Ag1 Al1 Te2 (Cm, No. 8) was studied in WC (remark: doubtful: it includes the strain energy of another functional's geometry), where its energy per atom referenced to the I-42d atomic arrangement equals 115.6 meV/atom.
Within MACE-MPA-0 (machine-learned potential), Al2 B2 Ni1 V2 (Cmmm, No. 65) (-2% (001) biaxial strain) is found to have an E_strained − E_unstrained of 9.132 meV/atom and an average in-plane stress (σxx + σyy)/2 (tensile > 0) of -6.812 GPa.
C2H8ZnN2O4Te2 (P2_1/c, No. 14) (pressure: 8 GPa) was studied in r2SCAN meta-GGA (remark: doubtful), where its reciprocal of the direction-averaged inverse hole effective mass equals 0.829 m0.
Within EAM (force field), Co4Pd4Pt5 (I4/m) is found to have a lowest optical-branch frequency at the BZ center (negative for an imaginary mode) of 64.30 1/cm.
Within SevenNet-0 (machine-learned potential), Cl1 F3 K2 Pd1 (Amm2, No. 38) is found to have an average volume per atom of 21 Å³/atom.
Fe1 Pd2 Rh1 (I-4m2, No. 119) was studied in DFT (PBEsol), where its magnetic moment per atom equals 0.9 μ_B/atom.
Nb1 Pd4 Pt2 Zr1 (P4/mmm, No. 123) was studied in SevenNet-0 (machine-learned potential), where its elastic stiffness c44 equals 63.31 GPa, its Poisson's ratio νH in the Hill approximation equals 0.369, its vL (polycrystal) equals 4.678 km s⁻¹, its polycrystalline transverse sound velocity equals 2.128 km s⁻¹ and its θD^el equals 282.2 K.
RbBiS2 (R-3m) was studied in DFT (PBEsol), where its Hill shear modulus equals 23.68 GPa, its Young's modulus (Voigt–Reuss–Hill average) equals 59.75 GPa, its elastic stiffness c11 equals 76.33 GPa, its elastic stiffness c12 equals 21.56 GPa and its elastic stiffness c13 equals 27.68 GPa.
Within PBE+U, Ag2 Li1 Ni1 O3 (P1, No. 1) is found to have a lattice parameter along the a axis of 4.279 Å, a unit-cell parameter b of 9.350 Å and a lattice parameter c of 9.397 Å.
Within HSE06 hybrid DFT, Ba2 Lu4 O9 Sr1 (R32, No. 155) (pressure: 15 GPa) is found to have a calculated minimum direct energy gap of 4.907 eV.
Within TPSS, AuS (C2/m) (remark: doubtful: it includes the strain energy of another functional's geometry) is found to have an E − E(P21/c) of -33.43 meV/atom.
Within vdW-DF3-opt1, Li1 S1 (P6_3/mmc, No. 194) is found to have an electron band mass of 0.51 m0.
zinc-blende CoN was studied in DFT (PBEsol), where its average volume per atom equals 9 Å³/atom.
Within rev-vdW-DF2, HfNbS3Te (P3m1) is found to have an average volume per atom of 22 Å³/atom.
Within PET-OMat-S (machine-learned potential), Co1 Ni1 Zr4 (I422, No. 97) is found to have an elastic stiffness c44 of 25.29 GPa, a Poisson's ratio νH in the Hill approximation of 0.427, a vL (polycrystal) of 4.203 km s⁻¹, a polycrystalline transverse sound velocity of 1.501 km s⁻¹ and a θD^el of 192.2 K.
Within DFT (PBEsol), In3GaAl6As6Sb4 (C2) (-1% uniaxial strain along [100]) is found to have a reciprocal of the direction-averaged inverse hole effective mass of 0.121 m0, an E_strained − E_unstrained of 0.484 meV/atom and a longitudinal stress in uniaxial tension (+) or compression (−) of -0.555 GPa.
Within r2SCAN meta-GGA, Al1 Cu1 F6 Rb1 (P312, No. 149) (remark: doubtful: the average over energy may be far from the value at the Fermi level itself, and can even change the other way) is found to have a D(E) averaged from about 0.2 eV below to about 0.2 eV above EF of 0.591 states/eV per atom.
Sr2ZrSnO6 (Pmm2) was studied in SevenNet-l3i5 (machine-learned potential), where its average volume per atom equals 14 Å³/atom.
Within DFT (PBEsol), TiTaCo3Ag (R3m) is found to have a formation energy of 0.1 eV atom⁻¹.
Fe1 S1 (P6_3/mmc, No. 194) was studied in vdW-DF2, where its D(E) averaged from about 0.2 eV below to about 0.2 eV above EF equals 1.182 states/eV per atom.
Within SCAN+rVV10, Ag1 Ga1 O8 S1 Se1 (Cm, No. 8) is found to have an average volume per atom of 12 Å³/atom.
Within rev-vdW-DF2, GeBi2Sb2Te7 (P3m1) (remark: doubtful: the gap is so narrow that the bands may be inverted) is found to have a reciprocal of the direction-averaged inverse hole effective mass of 0.061 m0.
Cl6 K2 Pu1 (C2/m, No. 12) was studied in HSE06 hybrid DFT (remark: doubtful), where its reciprocal of the direction-averaged inverse hole effective mass equals 3.310 m0.
C4 F2 O2 Tl1 (P-1, No. 2) (uniaxially strained by +1.5% along [010]) was studied in r2SCAN meta-GGA, where its electron band mass equals 1.20 m0.
La2Rh4FeP3 (P-4m2) was studied in HSE03, where its magnetic moment per atom equals 0.3 μ_B/atom.
Within HSE06 hybrid DFT, InGa2Al3As6 (P3m1) (+0.8% uniaxial strain along [11-20]) is found to have an average transverse strain of 0.022 %.
Within PET-OMat-S (machine-learned potential), Co5 Ni7 (C2/m, No. 12) is found to have a lowest optical-branch frequency at the BZ center (negative for an imaginary mode) of 155.4 1/cm.
Ag1 Co3 Cu4 (P2/m, No. 10) was studied in WC, where its magnetic moment per atom equals 0.6 μ_B/atom.
rock-salt GaTe (uniaxially strained by +1.5% along [001]) was studied in MACE-MPA-0 (machine-learned potential), where its average volume per atom equals 26 Å³/atom. In the lab, unstrained GaTe (C2/m) shows a volume of 29.94 Å³/atom (diffraction).
S4 Sn1 Te1 (P-1, No. 2) (50% unlike-species pairs, P-1 ordering) was studied in PBE0, where its calculated band gap Eg equals 2.4 eV.
Within r²SCAN+rVV10, Ni1 O8 Re2 (P-3, No. 147) (uud spin arrangement) is found to have a magnetic moment per atom of 0.1 μ_B/atom.
Ir3Co (I4/mmm) (+1% uniaxial strain along [001]) was studied in DFT (PBEsol), where its magnetic moment per atom equals 0.3 μ_B/atom.